Task: estimate the MACE-MPA-0 (machine-learned potential) result for ScInGa2O6 (R3, no. 146) (remark: without LO-TO splitting).
Answer: highest zone-center phonon frequency 613 cm-1

Q: What does Tersoff (force field) give for SiGe (Imm2) (+2% biaxial strain in the (001) plane) (remark: without LO-TO splitting)?
A: The highest zone-center phonon frequency is 485 cm-1.
Experiment gives Si0.5Ge0.5 (diamond-type random alloy, Fd-3m) a highest zone-centre phonon of 490 cm⁻¹ (film, 300 K, Raman scattering).

Task: estimate the PET-OMat-S (machine-learned potential) result for Cs2LiSbCl6 (P4/mmm, no. 123) (remark: without LO-TO splitting).
Answer: highest zone-center phonon frequency 252 cm-1

Q: What does rigid-ion Morse (force field) give for ordered Ba0.5Sr0.5TiO3 (Fm-3m, no. 225) (ε_[111] = +1.5%, uniaxial) (remark: without LO-TO splitting)?
A: The highest zone-center phonon frequency is 800 cm-1.

Task: estimate the DFT (PBEsol) result for ordered Ga0.5Al0.5As0.5Sb0.5 (P3m1, no. 156) (-1% biaxial strain parallel to (0001)) (remark: without LO-TO splitting).
Answer: highest zone-center phonon frequency 334 cm-1

Q: What does PET-OMat-S (machine-learned potential) give for ZrTa5C6 (P-3m1, no. 164) (remark: without LO-TO splitting)?
A: The highest zone-center phonon frequency is 668 cm-1.

Task: estimate the MACE-MPA-0 (machine-learned potential) result for LiAgCO3 (Pm, no. 6) (remark: without LO-TO splitting).
Answer: highest zone-center phonon frequency 1493 cm-1

Q: What does DFT (PBEsol) give for ordered Mg0.5Cd0.25Zn0.25Se (R-3m, no. 166) (remark: without LO-TO splitting)?
A: The highest zone-center phonon frequency is 305 cm-1.

Task: estimate the DFT (PBEsol) result for hexagonal close-packed Pd (+1% biaxial strain parallel to (10-10)) (remark: without LO-TO splitting).
Answer: highest zone-center phonon frequency 215 cm-1

Task: estimate the DFT (PBE) result for Cu2InAlO4 (P2/m) (remark: without LO-TO splitting).
Answer: highest zone-center phonon frequency 676 cm-1

Q: What does DFT (PBE) give for ordered W0.5Mo0.5N (P3m1, no. 156) (remark: without LO-TO splitting)?
A: The highest zone-center phonon frequency is 704 cm-1.

Q: What does DFT (PBE) give for Cs2CuYBr6 (Fm-3m, no. 225) (remark: without LO-TO splitting)?
A: The highest zone-center phonon frequency is 184 cm-1.

Q: What does PET-MAD-S 1.6 (machine-learned potential) give for rutile SnO2 (P4_2/mnm, no. 136) (remark: without LO-TO splitting)?
A: The highest zone-center phonon frequency is 760 cm-1.
Measurements on SnO2 (P42/mnm) find a highest zone-centre phonon of 777 cm⁻¹ (rutile, single crystal, B2g mode).

Task: estimate the DFT (PBE) result for YTaO4 (P-4m2, no. 115) (remark: without LO-TO splitting).
Answer: highest zone-center phonon frequency 654 cm-1
Experimentally, YTaO4 (C2/c) has a highest zone-centre phonon of 825 cm⁻¹ (powder, Raman at room temperature).

Task: estimate the DFT-LDA result for AgIn (C2/m, no. 12) (-1.5% biaxial strain parallel to (001)) (remark: without LO-TO splitting).
Answer: highest zone-center phonon frequency 170 cm-1

Task: estimate the MACE-MPA-0 (machine-learned potential) result for ScCu2AlO4 (P2/m, no. 10) (remark: without LO-TO splitting).
Answer: highest zone-center phonon frequency 691 cm-1

Q: What does DFT (PBEsol) give for ordered Ge0.25Si0.75 (P-4m2, no. 115) (+3% biaxial strain parallel to (100)) (remark: without LO-TO splitting)?
A: The highest zone-center phonon frequency is 469 cm-1.
Experimentally, Ge0.25Si0.75 (diamond-type random alloy, Fd-3m) has a highest zone-centre phonon of 502 cm⁻¹ (film, 300 K, Raman scattering).

Task: estimate the PET-MAD-S 1.6+D3(BJ) (machine-learned potential) result for a sheet of ordered In0.5Ga0.5Se (remark: without LO-TO splitting).
Answer: highest zone-center phonon frequency 271 cm-1

Q: What does DFT (PBEsol) give for ordered Ge0.5Sn0.5O2 (P-4m2, no. 115) (remark: without LO-TO splitting)?
A: The highest zone-center phonon frequency is 767 cm-1.

Task: estimate the PET-MAD-S 1.6 (machine-learned potential) result for In4YAl3N8 (Cm, no. 8) (remark: without LO-TO splitting).
Answer: highest zone-center phonon frequency 740 cm-1

Q: What does TPSS give for rock-salt TiN (Fm-3m) (remark: without LO-TO splitting)?
A: The highest zone-center phonon frequency is 541 cm-1.

Q: What does PET-OMat-S (machine-learned potential) give for Hg2CdSeTe2 (Imm2, no. 44) (remark: without LO-TO splitting)?
A: The highest zone-center phonon frequency is 152 cm-1.

Q: What does SevenNet-0 (machine-learned potential) give for Ta3VC4 (Pm-3m, no. 221) (remark: without LO-TO splitting)?
A: The highest zone-center phonon frequency is 551 cm-1.

Q: What does optB88-vdW give for HfPtS4 (P2/m) (remark: without LO-TO splitting)?
A: The highest zone-center phonon frequency is 341 cm-1.